First-principles data

Compound	Space group	System	Theory	Remark	Result	measured
HfTi2C3	No. 164	substitutional scandium on the hafnium site (Sc_Hf), 1/4 substitution	DFT-PBE	-	density of states N(E) averaged over approximately EF ± 0.4 eV 0.176 states/eV per atom	-
WSnS4	No. 74	-	DFT-r2SCAN	-	density of states N(E) averaged over approximately EF ± 0.4 eV 0.357 states/eV per atom	-
Na5Cd2As3	No. 139	-	DFT-r2SCAN	-	density of states N(E) averaged over approximately EF ± 0.4 eV 0.041 states/eV per atom	-
TiTaNi2Al4	No. 25	-	DFT-PBEsol	-	density of states N(E) averaged over approximately EF ± 0.4 eV 0.755 states/eV per atom	-
ZrTiSi4	No. 22	neutral silicon monovacancy (V_Si) (next to 9 Si, 3 Ti and 2 Zr), 36-site supercell	DFT-r2SCAN	-	density of states N(E) averaged over approximately EF ± 0.4 eV 0.404 states/eV per atom	-
NiPtAs4	No. 14	-	PW91	-	density of states N(E) averaged over approximately EF ± 0.4 eV 0.233 states/eV per atom; ΔE_mix vs. Pa-3 PtAs2 and Pa-3 NiAs2 14.41 meV atom⁻¹	-
NbMoS4	No. 8	-	optB88-vdW	-	density of states N(E) averaged over approximately EF ± 0.4 eV 0.531 states/eV per atom	-
Ni2AsBi	No. 187	-	DFT-PBE	-	density of states N(E) averaged over approximately EF ± 0.4 eV 0.604 states/eV per atom	-
Cu2SSe	No. 156	substitutional antimony on the selenium site (Sb_Se) (site 3 of 3), 16.7% Sb doping	PBE+SOC	-	density of states N(E) averaged over approximately EF ± 0.4 eV 0.346 states/eV per atom	-
MnFePdPt5	No. 38	-	LAK	-	density of states N(E) averaged over approximately EF ± 0.4 eV 0.486 states/eV per atom; spin polarization near the Fermi level -8.54 %; largest single-site spin moment (m_max) 4.073 μ_B	-
Zr2CS MAX phase	-	neutral sulfur monovacancy (V_S), 32-site supercell	DFT (LDA)	-	density of states N(E) averaged over approximately EF ± 0.4 eV 0.286 states/eV per atom	-
Hf3Zr5N8	No. 187	substitutional titanium on the hafnium site (Ti_Hf) (site 2 of 2), 16.7% Ti doping	DFT-r2SCAN	-	density of states N(E) averaged over approximately EF ± 0.4 eV 0.252 states/eV per atom	-
PtPdNi2Si3Ge	No. 6	-	BLYP	-	density of states N(E) averaged over approximately EF ± 0.4 eV 0.321 states/eV per atom; ΔE_mix vs. Pm PtPdNi2Si4 and Pm PtPdNi2Ge4 -1.205 meV atom⁻¹	-
Cu2Sb-type MnAlGe	P4/nmm	Mg substituting for Mn, 25% Mg	DFT-PBEsol	-	density of states N(E) averaged over approximately EF ± 0.4 eV 0.504 states/eV per atom; spin polarization near the Fermi level -24.39 %; total magnetization of the cell 5.523 μ_B; largest single-site spin moment (m_max) 1.980 μ_B	-
ThB6	No. 221	substitutional hafnium on the thorium site (Hf_Th), 1/4 substitution	LDA+SOC	-	density of states N(E) averaged over approximately EF ± 0.4 eV 0.235 states/eV per atom	-
dyscrasite (Ag3Sb)	No. 25	substitutional zinc on the silver site (Zn_Ag) (site 3 of 3), 8.33% Zn doping	PBE+D3(BJ)	-	density of states N(E) averaged over approximately EF ± 0.4 eV 0.312 states/eV per atom	-
Hf2V2GeSi	No. 99	neutral hydrogen interstitial (H_i), 24-site supercell	DFT-r2SCAN	-	density of states N(E) averaged over approximately EF ± 0.4 eV 0.398 states/eV per atom	-
LaAl2Ge2	No. 164	neutral lanthanum monovacancy (V_La), -1.5% biaxial strain in the (0001) plane, 45-atom supercell	PBE+D3	-	density of states N(E) averaged over approximately EF ± 0.4 eV 0.310 states/eV per atom	-
PdSe2	Pa-3	P substituting for Se, 1 in 16	DFT-PBE	-	density of states N(E) averaged over approximately EF ± 0.4 eV 0.556 states/eV per atom	-
R8 Ge	No. 148	neutral lattice vacancy (V_Ge) (site 1 of 2), 32-site supercell	GFN1-xTB (tight binding)	-	density of states N(E) averaged over approximately EF ± 0.4 eV 0.309 states/eV per atom	-
RuNiSi	No. 6	neutral silicon monovacancy (V_Si) (site 2 of 4), 24-site supercell	DFT-PBEsol	-	density of states N(E) averaged over approximately EF ± 0.4 eV 0.820 states/eV per atom	-
NbWAlC	No. 187	-	DFT-PBE	-	density of states N(E) averaged over approximately EF ± 0.4 eV 0.457 states/eV per atom	-
Zr2Fe	I4/mcm	neutral Fe vacancy, 24-atom cell	DFT-r2SCAN	-	density of states N(E) averaged over approximately EF ± 0.4 eV 1.030 states/eV per atom	-
TaWSSe3	No. 156	neutral selenium monovacancy (V_Se) (site 2 of 3), 24-site supercell	r2SCAN+D3(BJ)	-	density of states N(E) averaged over approximately EF ± 0.4 eV 0.396 states/eV per atom	-
CaHgAs	No. 189	-	revPBE+D3(BJ)	-	density of states N(E) averaged over approximately EF ± 0.4 eV 0.381 states/eV per atom	-
Ru3IrO8	No. 12	-	DFT-PBEsol	-	density of states N(E) averaged over approximately EF ± 0.4 eV 0.545 states/eV per atom	-
Fe2Co6PdPtNi6	I4mm	-	DFT-PBE	-	density of states N(E) averaged over approximately EF ± 0.4 eV 1.074 states/eV per atom; spin polarization near the Fermi level -65.40 %; largest single-site spin moment (m_max) 2.814 μ_B; ΔE_mix vs. P4mm FeCo3PtNi3 and P4mm FeCo3PdNi3 -1.955 meV atom⁻¹	-
Pt3S2Se4	No. 156	neutral sulfur monovacancy (V_S) (site 1 of 2), 36-site supercell	PBE+D3(BJ)	-	density of states N(E) averaged over approximately EF ± 0.4 eV 0.256 states/eV per atom	-
Ti2NBr	No. 187	substitutional oxygen on the nitrogen site (O_N), at a (0001) biaxial strain of -1% (ordered structure's axes), site fraction 1/9	DFT-PBE	-	density of states N(E) averaged over approximately EF ± 0.4 eV 0.593 states/eV per atom	-
Ti	Cmcm	-	DFT-PBEsol	-	density of states N(E) averaged over approximately EF ± 0.4 eV 1.205 states/eV per atom; Drude ħω_p (rms average over x, y and z) 3.952 eV; direction-averaged ρλ 11.29 10⁻¹⁶ Ω m²	Ti (P63/mmc): plasma energy = 2.52 eV (Drude fit by eye to infrared optical constants)
SrPtAs	No. 194	substitutional gallium on the arsenic site (Ga_As), 1/8 substitution	DFT-PBE	doubtful	density of states N(E) averaged over approximately EF ± 0.4 eV 0.502 states/eV per atom	-
PbSiGe2	No. 115	substitutional antimony on the silicon site (Sb_Si), 1/8 substitution	DFT (LDA)	-	density of states N(E) averaged over approximately EF ± 0.4 eV 0.179 states/eV per atom	-